DFT results

Calculations on CuZnGaSe3 (Cm) with DFT-r2SCAN yield an atomic volume of 22.1 Å3/atom.
Calculations on AlTi4N3 (P63/mmc, no. 194) with DFT-r2SCAN yield an atomic volume of 11.2 Å3/atom. Experimentally, it has a volume of 11.33 Å³/atom (diffraction).
With DFT-r2SCAN, we obtain for BaRh2Zn3 (Cmcm, no. 63) an atomic volume of 19.4 Å3/atom.
With DFT-HSE06, we obtain for scandium(III) molybdate (Sc2Mo3O12) (Pbcn, no. 60) an atomic volume of 18.4 Å3/atom.
With DFT-r2SCAN, we obtain for LiHf2N3 (Cmcm) an atomic volume of 13.4 Å3/atom.
Calculations on thallium pentaphosphide (TlP5) (Pmc21, no. 26) with DFT-r2SCAN yield an atomic volume of 23.8 Å3/atom. In the lab, TlP5 (Pmc21) shows a volume of 22.60 Å³/atom (diffraction).
With DFT-r2SCAN, we obtain for MnCoB3 (Cmcm, no. 63) an atomic volume of 7.7 Å3/atom.
Calculations on Sr6ScGa(BO3)6 (R-3, no. 148) with r2SCANh yield an atomic volume of 11.8 Å3/atom.
Calculations on LiHo3Ge2O8F2 (C2/c, no. 15) with DFT-HSE06 yield an atomic volume of 12.2 Å3/atom. When it is measured, the volume is 12.19 Å³/atom (diffraction).
With r2SCAN+rVV10, we obtain for Bi2SeS2 (Pnma, no. 62) an atomic volume of 26.1 Å3/atom.
With DFT-r2SCAN, we obtain for Pd4GeSb (Pnma, no. 62) an atomic volume of 16.3 Å3/atom.
Calculations on CuCrF6 (R-3, no. 148) with DFT-r2SCAN yield an atomic volume of 11.1 Å3/atom.
Calculations on Bi2(SeO3)3 (P21/c) with DFT-r2SCAN yield an atomic volume of 15.6 Å3/atom. Experimentally, it has a volume of 15.25 Å³/atom (293 K, diffraction).
With DFT-HSE06, we obtain for cadmium(II) telluride (CdTe) (P63mc, no. 186) an atomic volume of 35.4 Å3/atom. When CdTe (F-43m) is measured, the volume is 34.01 Å³/atom (diffraction).
Calculations on OsGa3 (P42/mnm, no. 136) with DFT-r2SCAN yield an atomic volume of 17.8 Å3/atom.
With DFT-r2SCAN, we obtain for Pb2CdTeO6 (C2/c, no. 15) an atomic volume of 14.1 Å3/atom.